Crystal  Space group  Case  Theory  Theoretical band gap [eV]  lab value
Ba2O5W  Pnma  under uniaxial strain of +3.6% in the [100] direction  RS-DDH  5.04  unstrained Ba2O5W (Pnma): band gap = 3.9 eV (powder, UV-vis diffuse reflectance)
C4HfSi2V  P3m1  -  r2SCAN+SOC  0.00  -